## GaAlTeO6(100) (space group P-42_1m, tetragonal), 4.6 Å slab
PBE results
E_vac − E_VBM: 8.02 eV

## TiO2(001) (space group Pnma, orthorhombic), 9.0 Å slab
PBEsol results
E_vac − E_VBM: 6.64 eV
measured: TiO2 (P42/mnm): ionisation energy 7.36 eV (single crystal, (001) face, photoelectron spectroscopy)

## wurtzite AlP(10-10), 16.7 Å slab
LDA results
E_vac − E_VBM: 5.82 eV

## layered hexagonal AlN(11-20) (space group P6_3/mmc, hexagonal), 9.9 Å slab
PBEsol results
E_vac − E_VBM: 4.75 eV
measured: AlN (P63mc): ionisation energy 9.5 eV (air-exposed epitaxial film, unchanged after sputter and anneal, synchrotron ARUPS)

## Sc2AlN3(10-10) (space group P-3m1, trigonal), 13.4 Å slab
PBE results
E_vac − E_VBM: 3.91 eV

## β-Si3N4(0001), 4.4 Å slab
PBEsol results
E_vac − E_VBM: 5.88 eV

## GaAlBi2(11-20) (space group P3m1, trigonal), 8.9 Å slab
PBE+D3 results
E_vac − E_VBM: 4.43 eV

## K2NaAlAs2(010) (space group Ibam, orthorhombic), 15.1 Å slab
r2SCAN results
E_vac − E_VBM: 2.04 eV

## CdZnSSe(11-20) (space group P3m1, trigonal), 8.2 Å slab
PBE results
E_vac − E_VBM: 5.99 eV

## MgZnO2(11-20) (space group R-3m, rhombohedral), 9.0 Å slab
PBEsol+U results
E_vac − E_VBM: 4.98 eV

## HfTiO4(001) (space group P2_1, monoclinic), 10.1 Å slab
PBEsol results
E_vac − E_VBM: 4.50 eV

## Ge2SSe (space group Pmc2_1, orthorhombic), free-standing 2D crystal, 1 layer thick
HSE06 results
remark: doubtful
E_vac − E_VBM: 5.09 eV
measured: Ge2SSe (alloy, Pnma): ionisation energy 5.6 eV (XPS)

## Pb2SnS2Se(11-20) (space group P3m1, trigonal), 8.5 Å slab
PBE results
E_vac − E_VBM: 4.43 eV

## In2PSb(11-20) (space group R3m, rhombohedral), 8.9 Å slab
RPBE results
E_vac − E_VBM: 4.76 eV

## beta-ZrNCl, free-standing 2D crystal, 1 layer thick
HSEsol results
E_vac − E_VBM: 7.40 eV

## Ga2TeSe (space group P-3m1, trigonal), free-standing 2D crystal, thickness of 4 layers
HSE06@PBE results
E_vac − E_VBM: 5.05 eV